Simulation summary

crystal & space group & case & functional & remark & result & measured \\
\hline
CaAlTeI3 & P21/m & - & r2SCAN+rVV10 & - & theoretical direct band gap 2.52 eV & - \\
20 µm of 2H-BAs, doped to 3e15 cm⁻³ & - & - & Quantum ESPRESSO (PBE) & an upper limit & common logarithm of the tunnelling current at the onset of breakdown -20 A/cm² & - \\
Li2SnCl6 & P-31m & - & r2SCAN+rVV10 & - & average volume per atom 22 Å³ per atom & - \\
CeAs & Fm-3m & - & PBE & - & calculated density 6.65 g/cc; E_hull (compound itself excluded from the hull) -199 meV/atom; energy of cohesion 5.10 eV/atom; DOS at the Fermi level 1.98 per eV per atom & cohesive energy 247 kcal/mol (six-coordinate structure) \\
YScS3 & Pnma & - & r2SCAN+rVV10 & - & average volume per atom 21 Å³ per atom & - \\
AcAgTe2 & P-421m & - & r2SCAN+rVV10 & - & enthalpy of formation -1.1 eV/atom & - \\
LiSiS & P-3m1 & - & r2SCAN & - & calculated density 1.99 g/cc; E_hull (compound itself excluded from the hull) 101 meV/atom; energy of cohesion 3.97 eV/atom & - \\
calcium nitride chloride & R-3m & - & r2SCAN & - & calculated density 2.84 g/cc; E_hull (compound itself excluded from the hull) -135 meV/atom; energy of cohesion 4.39 eV/atom & - \\
Si: silicon with 1 As and 1 B added, and 3 Si removed, structure 59b9f2 & - & - & r2SCAN & - & energy referenced to the starting point -0.43 eV & - \\
ZnThTeO6 & P312 & - & HSE06 & - & theoretical direct band gap 4.85 eV & - \\
Ti4GaSi7 & I-4m2 & - & r2SCAN & - & theoretical energy gap 0.0 eV & - \\
LiLaGe (101) & Pnma & - & RPBE & - & E_ads(N) from RPBE -1.22 eV & - \\
MnICl & Pmmn & - & r2SCAN+rVV10 & - & E_exfol 9.7 meV/Å^2 & - \\
glaserite-type K3YV2O8 & - & - & r2SCAN & - & calculated density 3.17 g/cc; E_hull (compound itself excluded from the hull) 6 meV/atom; energy of cohesion 5.57 eV/atom & - \\
10^20.56 cm⁻³ Nb-doped WS2 from growth at 650 °C and anion share 0.3 & - & - & VASP (PBEsol with hybrid band edges) & - & log10 of the hole concentration in cm⁻³ 20.56; chemical-potential supersaturation 0.502 eV & - \\
CsLi2F3 & P4/mmm & - & r2SCAN & - & calculated density 4.06 g/cc; E_hull (compound itself excluded from the hull) 60 meV/atom; energy of cohesion 4.09 eV/atom & - \\
UAu2Pb & P63/mmc & - & r2SCAN & - & net magnetic moment μ 0.0 μB/atom & - \\
calcium pyrotantalate & Fd-3m & - & r2SCAN & - & net magnetic moment μ 0.0 μB/atom & - \\
Yb4Sb2O & I4/mmm & U: 7, valence: 2 & r2SCAN+U, with Yb²⁺ and U = 7 eV & - & top of the occupied 4f states (r2SCAN+U) -1.3 eV & - \\
(HF)(H2O)(CH3OH) & - & - & PySCF (PBE-D3) & - & binding energy per monomer 30.9 kJ mol⁻¹; non-pairwise share of the interaction 18.1 %; binding energy Eb of the least strongly bound monomer 54.2 kJ mol⁻¹ & - \\
zirconium(IV) chloride & Pca21 & - & r2SCAN+rVV10 & - & average volume per atom 27 Å³ per atom & ZrCl4 (P2/c): volume 27.82 Å³/atom (diffraction) \\
La2HfTe5 & C2/m & - & r2SCAN+rVV10 & - & calculated density 7.16 g/cc; energy of cohesion 4.95 eV/atom; DOS at the Fermi level 0.10 per eV per atom & - \\
Ti(HPO3)2 & P-3 & - & r2SCAN+rVV10 & - & enthalpy of formation -2.2 eV/atom & - \\
Hf2CuSb3 & P-4m2 & - & PBE & - & enthalpy of formation -0.3 eV/atom & - \\